Within SevenNet-0 (machine-learned potential), NaTiFeBiO6 (R3) (remark: doubtful: the cell and its end members may not have kept one structure) is found to have a ΔE_mix vs. R3 NaFe2BiO6 and R3 NaTi2BiO6 of 19.37 meV/atom.
Within DFT (r2SCAN), Ni2ReCa2 (C2/m, #12) is found to have an electronic density of states near the Fermi level (within about 0.4 eV) of 0.814 states/eV per atom, a G_Hill of 40.68 GPa, an E_VRH of 104.9 GPa, an ω_max(Γ) of the simulation cell of 255.4 cm-1, a Poisson's ratio (Hill) of 0.289 and a v_L (polycrystal) of 4.517 km s⁻¹.
Within DFT-PBEsol, Ba4As2BrI (R-3m, #166) is found to have a bulk elastic modulus of 27 GPa.
Within DFT (LDA), BiSb3S4Br4 (P1, #1) (remark: doubtful: it includes the strain energy of another functional's geometry) is found to have a formation energy per atom of -0.65 eV per atom.
RbCsHOCl (P1, #1) (+0.75% biaxial strain in the (001) plane) was studied in MACE-MPA-0 (machine-learned potential), where its lowest ω_opt(Γ) (< 0 if imaginary) equals 37.29 cm-1.
Within PBEsol+D3(BJ)+SOC, InSrLa2 (P4/mmm, #123) is found to have a mean Fermi speed of 1.847 10⁵ m/s.
Within hybrid DFT (HSE06), Ga2Cu3Ni (P-3m1, #164) is found to have a computed bandgap energy of 0.00 eV.
V5Ti (C2/m, #12) was studied in DFT (LDA), where its computed bandgap energy equals 0.00 eV.
Within DFT (r2SCAN), vacancy-ordered double perovskite SnRb2Br6 (+2.25% biaxial strain in the (001) plane) is found to have a volume of 35.2 Å3/atom.
Within DFT-PBEsol, TaPtCoAl (P4mm) is found to have an elastic stiffness c13 of 172.4 GPa, an elastic stiffness c33 of 344.8 GPa, an elastic stiffness c44 of 140.2 GPa, a Drude plasma energy ħω_p averaged over directions of 4.499 eV, an unscreened plasma energy in the basal plane of 4.707 eV and a bare c-axis plasma frequency ω_p,c of 4.050 eV.
V2CSb (P63/mmc) was studied in PET-OMat-S (machine-learned potential), where its bulk elastic modulus equals 147 GPa.
lonsdaleite-type Sn was studied in r2SCAN-L, where its volume equals 35.6 Å3/atom. In experiments on Sn (I41/amd), the volume is 27.06 Å³/atom (298 K, diffraction).
Within DFT-PBEsol, Hg6BeSe5Te2 (R3m, #160) (remark: without LO-TO splitting) is found to have a highest phonon wavenumber at q = 0 (without LO–TO splitting) of 507 cm-1.
Within DFT-PBEsol, AlIn2Zr (I4/mmm, #139) is found to have a computed bandgap energy of 0.00 eV.
SrMgO2 (P4/nmm) (on the lattice of BaMgO2) was studied in DD-r2SCANH, where its computed lowest direct bandgap equals 5.863 eV.
ZnMg3O4 (C2/m, #12) (-0.8% biaxial strain in the (010) plane) was studied in PET-OMat-S (machine-learned potential), where its volume equals 9.7 Å3/atom.